Computed values

We ran BEEF-vdW on GaAt₃ (space group No. 12) and found that its formation energy is -0.49 eV/atom.
We ran HSE06 on V3In (space group Pm-3n) and found that its formation energy is 0.09 eV/atom.
When Cd₃SSe₂ (space group No. 12) is calculated with r²SCAN, the formation energy is -0.68 eV/atom.
In experiments on ScP (Fm-3m), the formation enthalpy is -343 kJ/mol, or -1.78 eV/atom (298 K, Knudsen effusion at 1767-2209 K). We ran RPA@r2SCAN on rock-salt ScP (space group Fm-3m) and found that its formation energy is -1.62 eV/atom.
We ran BLYP on Ta₄V₃ (space group No. 191) (remark: doubtful: it includes the strain energy of another functional's geometry) and found that its formation energy is 0.00 eV/atom.
When ordered Hf₀.₅Ti₀.₅Zn (space group No. 225) is calculated with r²SCAN, the formation energy is -0.22 eV/atom.
When Na₃In₃Se₂S₄ (space group No. 12) is calculated with LDA (remark: doubtful: it includes the strain energy of another functional's geometry), the formation energy is -0.91 eV/atom.
When Sc₄Sb₃Se (space group No. 65) is calculated with r2SCAN+SOC, the formation energy is -1.31 eV/atom.